Al2 As3 In2 P1 [R3m] by HSE06 → computed Eg^dir 1.508 eV
BiSb3STe5 [R3m] by SCAN+rVV10 → computed Eg^dir 0.326 eV
antimony selenide bromide (SbSeBr) [P3m1], cell parameters taken from SbSeCl by PBE0 → computed Eg^dir 1.639 eV
As1 B1 Si2 [I-42d] by HSE06 → computed Eg^dir 0.619 eV
Cd3 Mg2 S3 Te2 [R3m], uniaxial strain ∥ [11-20]: -1.6% by PBEsol (remark: doubtful: the gap is so narrow that the bands may be crossed or inverted) → computed Eg^dir 0.052 eV
Ge2 O8 Ta1 Y1 [I-4m2] by DD-RSH-CAM → computed Eg^dir 7.044 eV
Cu2SiS3 [Cmc21], +1% uniaxial strain along [100] by B3LYP → computed Eg^dir 2.931 eV, strain energy Es 0.520 meV/atom, σ (uniaxial, tension positive) 0.882 GPa; vs measured: unstrained Cu2SiS3 (Cc): band gap 2.56 eV (powder)
Ge3 S2 Se3 Sn2 [R3m], at 0.5 GPa by HSE06 → computed Eg^dir 0.455 eV
ordered Sc0.5In0.5N [R3m] by PBEsol0 → computed Eg^dir 2.536 eV
thorium nitride bromide (ThNBr) [P4/nmm] by HSE06 → computed Eg^dir 3.705 eV
orthorhombic stannous selenide [Pnma] by GW (G₀W₀@r2SCAN) → computed Eg^dir 1.379 eV; vs measured: smallest direct gap 1.07 eV (orthorhombic (GeS-type, Pnma), single crystal, 20 K, photoreflectance)
Ba2 O6 P1 Sb1 [Fm-3m] by PBEsol0 → computed Eg^dir 4.563 eV
Ba4 O10 Si3 [I4/mmm] by HSE06 → computed Eg^dir 4.090 eV
epsilon-indium(II) selenide [P-6m2], uniaxial strain ∥ [0001]: -3% by M06-HF → computed Eg^dir 5.634 eV; vs measured: unstrained InSe (P-6m2): band gap 1.31 eV (4 K, near-band-edge photoluminescence peak)
I5 In2 Rb3 [C2/m] by r2SCAN → computed Eg^dir 2.827 eV
Cs3 F4 Tl1 [R3m], +2% biaxial (0001) strain at constant perpendicular cell length by GW (G₀W₀@r2SCAN) → computed Eg^dir 7.332 eV
Ir3 Li3 Si2 Sn1 Ti3 [Imm2], under biaxial strain of +1.5% in the (100) plane by DSH → computed Eg^dir 1.771 eV
Al1 In1 N4 Sc2 [R3m], under biaxial strain of +1.5% in the (0001) plane by TASK → computed Eg^dir 2.599 eV
thallium(I) orthovanadate (Tl3VO4) [Imm2], uniaxial strain ∥ [100]: +0.75% by r2SCAN → computed Eg^dir 2.882 eV
InAlB2N4 [Pm] by DD-RSH-CAM → computed Eg^dir 3.916 eV
Pb2MgSnTe4 [P2/m] by HSE06 → computed Eg^dir 0.709 eV, harmonic mean of the directional hole effective masses 0.071 m_0
S4 Sn1 Zn2 [I-4], cell parameters taken from Zn2SnSe4 by RS-DDH → computed Eg^dir 2.524 eV
wurtzite cadmium(II) selenide [P63mc], uniaxial strain ∥ [11-20]: +1.5% by TPSSh → computed Eg^dir 1.368 eV; vs measured: unstrained CdSe (wurtzite, P63mc): band gap 1.75 eV (298 K)
Al2 Ca1 Se2 Te2 [Pnc2], cell parameters taken from SrAl2Te2Se2 by PBE0 → computed Eg^dir 3.500 eV